DFT results

We ran HSE06 on half-Heusler TiPtGe (remark: without LO-TO splitting) and found that its maximum zone-center phonon frequency (no LO-TO splitting) is 252 cm⁻¹.

When sodium aluminum hydride (NaAlH4) in Cmcm, orthorhombic (same cell size and shape as NaGaH4) is calculated with PBEsol (remark: without LO-TO splitting), the maximum zone-center phonon frequency (no LO-TO splitting) is 1797 cm⁻¹. Measurements on unstrained NaAlH4 (I41/a) find a highest zone-centre phonon of 1762 cm⁻¹ (Raman).

We ran PBEsol on Sr2K2NiO2Se2 in I4/mmm (remark: without LO-TO splitting) and found that its maximum zone-center phonon frequency (no LO-TO splitting) is 359 cm⁻¹.

When radium lanthanum ruthenium oxide (Ra2LaRuO6) in Fm-3m, cubic is calculated with r²SCAN (remark: not the ground state; without LO-TO splitting), the maximum zone-center phonon frequency (no LO-TO splitting) is 737 cm⁻¹.

We ran HSE06 on Ag2InGaSe2Te2 in C2 (+2% biaxial strain in the (001) plane) (remark: without LO-TO splitting) and found that its maximum zone-center phonon frequency (no LO-TO splitting) is 216 cm⁻¹.

When Ga4N2PAs in R3m is calculated with r²SCAN (remark: without LO-TO splitting), the maximum zone-center phonon frequency (no LO-TO splitting) is 627 cm⁻¹.

When TiAl3-type Pd3In in I4/mmm (at 2.5 GPa) is calculated with HSE06 (remark: without LO-TO splitting), the maximum zone-center phonon frequency (no LO-TO splitting) is 207 cm⁻¹.

When ZrIrZnIn intermetallic in F-43m, cubic is calculated with r²SCAN (remark: without LO-TO splitting), the maximum zone-center phonon frequency (no LO-TO splitting) is 193 cm⁻¹.

We ran HISS on tantalum molybdenum nitride (Ta2MoN3) in R32, rhombohedral (-1% [0001] uniaxial strain) (remark: without LO-TO splitting) and found that its maximum zone-center phonon frequency (no LO-TO splitting) is 624 cm⁻¹.

We ran MACE-MPA-0 (machine-learned potential) on Mg3AlGaS6 in R3m (remark: without LO-TO splitting) and found that its maximum zone-center phonon frequency (no LO-TO splitting) is 423 cm⁻¹.

We ran r²SCAN on ruthenium aluminum germanide (Ru2Al2Ge) in P-3m1, trigonal (remark: without LO-TO splitting) and found that its maximum zone-center phonon frequency (no LO-TO splitting) is 365 cm⁻¹.

We ran PBEsol on gadolinium potassium sodium sulfide (Gd3KNa2S6) in C2/m, monoclinic (remark: without LO-TO splitting) and found that its maximum zone-center phonon frequency (no LO-TO splitting) is 268 cm⁻¹.

We ran PBEsol on chalcopyrite AgAlS2 in I-42d (+2% uniaxial strain along [001], other dimensions held) (remark: without LO-TO splitting) and found that its maximum zone-center phonon frequency (no LO-TO splitting) is 423 cm⁻¹.

We ran r²SCAN on zinc tin telluride (Zn2SnTe4) in I-4, tetragonal (remark: without LO-TO splitting) and found that its maximum zone-center phonon frequency (no LO-TO splitting) is 196 cm⁻¹.

We ran PET-OMAD-S (machine-learned potential) on Sn3Ge2C in I-4m2 (+1% uniaxial strain along [001]) (remark: without LO-TO splitting) and found that its maximum zone-center phonon frequency (no LO-TO splitting) is 456 cm⁻¹.

We ran r²SCAN on GaAlAsSb in Pmm2 (-1.5% biaxial strain in the (001) plane) (remark: without LO-TO splitting) and found that its maximum zone-center phonon frequency (no LO-TO splitting) is 358 cm⁻¹.

When calcium palladium oxide (CaPdO3) in P6322, hexagonal is calculated with PBEsol (remark: without LO-TO splitting), the maximum zone-center phonon frequency (no LO-TO splitting) is 609 cm⁻¹.

We ran PBEsol on Sc4Au3Cd intermetallic in R-3m, rhombohedral (under 3 GPa) (remark: without LO-TO splitting) and found that its maximum zone-center phonon frequency (no LO-TO splitting) is 231 cm⁻¹.

We ran SG4 on In5GaP4Sb2 in C222, orthorhombic (+1% [010] uniaxial strain) (remark: without LO-TO splitting) and found that its maximum zone-center phonon frequency (no LO-TO splitting) is 322 cm⁻¹.

When hafnium nickel phosphide (HfNiP) in P-6m2, hexagonal is calculated with r²SCAN (remark: without LO-TO splitting), the maximum zone-center phonon frequency (no LO-TO splitting) is 445 cm⁻¹.

When InGa4P2As3 in R3m, rhombohedral (+2.4% (0001) biaxial strain) is calculated with GFN1-xTB (tight binding) (remark: without LO-TO splitting), the maximum zone-center phonon frequency (no LO-TO splitting) is 350 cm⁻¹.

When zinc rhodium fluoride (ZnRhF6) in R-3, rhombohedral is calculated with r²SCAN (remark: without LO-TO splitting), the maximum zone-center phonon frequency (no LO-TO splitting) is 613 cm⁻¹.

We ran PBEsol on strontium barium sulfide (Sr4BaS5) in I4/mmm, tetragonal (remark: without LO-TO splitting) and found that its maximum zone-center phonon frequency (no LO-TO splitting) is 262 cm⁻¹.

When Au3In4 in R-3m is calculated with MACE-MPA-0 (machine-learned potential) (remark: without LO-TO splitting), the maximum zone-center phonon frequency (no LO-TO splitting) is 124 cm⁻¹.